Simulation summary

crystal & symmetry & functional & result & expt. \\
\hline
rock-salt SrTe & Fm-3m & r2SCAN+D4 & orientation-averaged shear modulus G 23.1 GPa; Young's modulus of a randomly oriented polycrystal 57.0 GPa; ν_iso 0.236; elastic modulus C11 86.2 GPa; elastic modulus C12 10.9 GPa; elastic modulus C13 10.9 GPa & - \\
Cs2HfF6 & P-3m1 & DFT (PBEsol) & mean atomic volume 19.3 A^3/atom & volume 19.65 Å³/atom (diffraction) \\
orthorhombic calcium dibromide & - & PBE+D3 & mean atomic volume 32.0 A^3/atom & volume 32.74 Å³/atom (diffraction) \\
CdCl2-type manganous chloride & - & r2SCAN0 & E_f -1.84 eV per atom & formation enthalpy -112 kcal/mol (298 K) \\
KFeO2 & Pbca & PBE+U & E_f -1.79 eV per atom & formation enthalpy -691 kJ/mol (298 K, thermochemical tables) \\
CsBi₃Se₅ & Pnma & B3LYP & lattice constant a 23.558 Å; lattice parameter b 4.278 Å; c lattice constant 12.772 Å & a = 22.74, b = 4.171, c = 12.472 Å (293 K, diffraction, on the paper's own axes) \\
CsCl-type TiRu & - & revTPSS & mean atomic volume 14.2 A^3/atom & volume 14.47 Å³/atom (diffraction) \\
Zn3P2S8 & P-4n2 & PBE+D3 & E_f -0.48 eV per atom & - \\
CeSn₃ & Pm3̄m & DFT (PBE) & E_f -0.54 eV per atom & formation enthalpy -234 kJ/mol (give or take 0.021, by direct calorimetry) \\
iron diiodide & P3̄m1 & BEEF-vdW & E_f -0.14 eV per atom & formation enthalpy -113 kJ/mol (298 K) \\
vacancy-ordered double perovskite cesium hexabromostannate(IV) & - & LAK & lattice constant a 10.927 Å & a = 10.79 Å (J1_1 (K2PtCl6 type), diffraction) \\
delta-CsPbI3 & Pnma & B3LYP & mean atomic volume 51.6 A^3/atom & volume 47.46 Å³/atom (295 K, diffraction) \\
zinc-blende GaN & F-43m & optB86b-vdW & E_f -0.59 eV per atom & GaN (P63mc): formation enthalpy -160 kJ/mol \\
Cu12Sb4S13 & I-43m & vdW-DF3-opt2 & E_f -0.27 eV per atom & formation enthalpy -929.8 kJ/mol (powder, 298 K, EMF with a Cu+ solid electrolyte) \\
spinel zinc gallium oxide & - & AM05 & lattice constant a 8.354 Å & a = 8.34 Å (H1_1 (spinel type), diffraction) \\
Na2O & Fm-3m & SCAN & lattice constant a 5.480 Å & a = 5.555 Å (antifluorite) \\